Simulation summary

Hf2CN (P4/mmm, tetragonal); PW91; electronic DOS in a window of about ±0.4 eV centered on the Fermi energy 0.228 states/eV per atom
CuNiCo (I4mm, tetragonal), (110) surface plane, 8.8 Å thick film; PBEsol; electronic DOS in a window of about ±0.2 eV centered on the Fermi energy 1.075 states/eV per atom; spin polarisation near the Fermi level -67.11 %; largest single-site spin moment (m_max) 1.907 μ_B
Zn4HgSe4Te (Imm2, orthorhombic), (100) surface plane, 8.4 Å thick film; r2SCAN+D4; valence band maximum below the vacuum level 5.67 eV
K3Mo2O7I (P63/mmc); revPBE (remark: doubtful: it includes the strain energy of another functional's geometry); formation energy per atom -2.07 eV/atom
NiPdSi2 (Pmn21, orthorhombic), (100) surface plane, 6.8 Å thick film; r2SCAN; electronic DOS in a window of about ±0.2 eV centered on the Fermi energy 0.413 states/eV per atom
TiHf2CN2 (P-3m1, trigonal), (10-10) surface plane, 11.0 Å thick film; MS2 (remark: doubtful: it includes the strain energy of another functional's geometry); surface energy 2.99 J m⁻²
Zr3Hf2SiCN3 (Imm2, orthorhombic); PBEsol (remark: doubtful: the cell and its end members may not have kept one structure); enthalpy of mixing ΔH_mix from the Immm end members Hf2Zr3C2N3 and Hf2Zr3Si2N3 44.60 meV/atom
Bi2Y2Se3Te3 (Cm, monoclinic); MACE-MPA-0+D3(BJ) (machine-learned potential); formation energy per atom -1.04 eV/atom
zinc-blende HfC, (110) surface plane, 3.5 Å thick film; PBEsol; EA 3.19 eV
MoSSe (P-6m2); PBE+D3(BJ); lattice parameter a 3.211 Å; lattice parameter c 24.82 Å
rock-salt ZnO (Fm-3m, cubic), (001) surface plane, 4.3 Å thick film; MS2; valence band maximum below the vacuum level 5.26 eV; vs lab value: ZnO (P63mc): ionisation energy = 7.4 eV
Hf3TeSe2S3, sheet; PBEsol; avg. NN distance rNN 2.584 Å; thickness between the outermost atoms 3.831 Å; lattice parameter a 6.359 Å; lattice constant b 11.07 Å; average distance from Se to its 3 nearest neighbors 2.660 Å; average distance from Te to its 3 nearest neighbors 2.876 Å
InTi4C2Sb (P-6m2, hexagonal), neutral missing Ti atom (site 2 of 2), 32-atom host supercell, chemical potentials taken from the elemental phases; r2SCAN (remark: doubtful: it includes the strain energy of another functional's geometry); ΔEf 4.59 eV
diamond (C); PBE0@PBE; calculated energy gap 5.89 eV; vs lab value: band gap = 5.4 eV (diamond, 300 K)
ordered In0.25Ga0.75Se (P3m1, trigonal), neutral missing Se atom (site 4 of 4), 32 atoms per supercell; optB88-vdW; calculated largest energy gap near the Fermi level 0.422 eV; calculated energy separation between the highest filled and lowest empty states 0.422 eV
InGaN2 (P3m1), (11-20) surface, 5.0 Å film; HSE06@PBE; calculated energy gap 1.62 eV; vs lab value: In0.5Ga0.5N (alloy, wurtzite, P63mc): band gap = 1.75 eV (film, 295 K, optical absorption)